According to WC, Li2MgBr2Cl2 in Cmmm has a volume per atom of 21.2 Å3/atom.

According to DFT (r2SCAN), CaGe₂Te₃ in #71 has a volume per atom of 28.9 Å3/atom.

According to DFT (LDA), GeN₄SiZn₂ in #82 has a volume per atom of 10.4 Å3/atom.

According to GFN1-xTB (tight binding), Ru (-2% uniaxial strain parallel to [1-100]) has a volume per atom of 13.9 Å3/atom. When unstrained Ru (P63/mmc) is measured, the volume is 13.55 Å³/atom (diffraction).

At the SevenNet-0 (machine-learned potential) level, TiSi5Mo2Ru4 in I4/mmm shows a volume per atom of 13.3 Å3/atom.

According to DFT (r2SCAN), AuRh in #187 has a volume per atom of 15.8 Å3/atom.

At the MACE-MPA-0 (machine-learned potential) level, AlAs₄GaMgSn in #82 (under 4 GPa pressure) shows a volume per atom of 24.5 Å3/atom.

At the hybrid DFT (HSE06) level, GePtZr in #216 (under 1.5 GPa pressure) shows a volume per atom of 19.2 Å3/atom. In experiments on GePtZr (Pnma) at ambient pressure, the volume is 16.91 Å³/atom (295 K, diffraction).

At the DFT-PBEsol level, ScAgW2O8 in I-4m2 (at 7.5 GPa) shows a volume per atom of 12.8 Å3/atom.

At the HSE06+D3 level, SSeSi in #12 shows a volume per atom of 28.1 Å3/atom.

At the DFT (LDA) level, PSi in #166 shows a volume per atom of 19.3 Å3/atom. In experiments on PSi (Cmc21), the volume is 20.64 Å³/atom (293 K, diffraction).

According to DFT-PBEsol, Ga₂O₆Sr₃ in #139 has a volume per atom of 13.5 Å3/atom.

According to DFT (LDA), Mg4Se3Te in Cm has a volume per atom of 27.6 Å3/atom.

According to PET-OMat-S (machine-learned potential), C₃TaTi₂ in #164 has a volume per atom of 10.6 Å3/atom.

At the PBEsol+D3(BJ) level, α-C₃Mg₂ shows a volume per atom of 12.2 Å3/atom.

At the r²SCAN+D3(BJ) level, BiInS₆Sb₂ in #160 shows a volume per atom of 24.2 Å3/atom.

According to DFT (r2SCAN), HgMg₃Te₄ in #215 has a volume per atom of 34.1 Å3/atom.

According to hybrid DFT (HSE06), Sr2WO5 in C2/c has a volume per atom of 14.7 Å3/atom.

According to DFT-PBEsol, BiKS₂ in #160 (under 3 GPa pressure) has a volume per atom of 25.1 Å3/atom. In experiments on BiKS2 (R-3m) at ambient pressure, the volume is 27.18 Å³/atom (293 K, diffraction).

According to DFT-PBEsol, HfN₄NbZr₂ in #156 has a volume per atom of 11.3 Å3/atom.

At the hybrid DFT (HSE06) level, In4N3P in P3m1 shows a volume per atom of 17.7 Å3/atom.

According to DFT (r2SCAN), moissanite-6H (CSi) ((10-10) biaxial strain, ε = -0.5%) has a volume per atom of 10.2 Å3/atom. When unstrained CSi (6-layer polytype, P63mc) is measured, the volume is 10.36 Å³/atom (diffraction).

According to DFT (r2SCAN), kesterite Cu₂Se₄SnZn (-2% uniaxial strain parallel to [001]) has a volume per atom of 23.0 Å3/atom. In the lab, unstrained Cu2Se4SnZn (I-42m) shows a volume of 22.93 Å³/atom (diffraction).

At the HSE06+D3(BJ) level, Hf₂PTe₂ in #12 shows a volume per atom of 22.9 Å3/atom.

According to r²SCAN+SOC, C₆Hf₅Nb in #164 has a volume per atom of 12.2 Å3/atom.

According to optB88-vdW, Ba₂Mg₂S₃Se in #25 has a volume per atom of 26.5 Å3/atom.

At the DFT (r2SCAN) level, Mo₃Ta₄ in #166 shows a volume per atom of 16.8 Å3/atom.

According to CHGNet 0.3.0 (machine-learned potential), CrTi₄ in #87 ((001) biaxial strain, ε = +1.5%) has a volume per atom of 16.0 Å3/atom.

At the DFT (r2SCAN) level, BaPdTe in Cmcm shows a volume per atom of 29.4 Å3/atom.

According to MACE-MPA-0 (machine-learned potential), Au2Al2SeS3 in C2 has a volume per atom of 22.3 Å3/atom.

According to vdW-DF-C09, CsLaSe2 in R-3m has a volume per atom of 34.9 Å3/atom.

At the DFT (r2SCAN) level, Hf4ZnO2S in P-6m2 shows a volume per atom of 14.8 Å3/atom.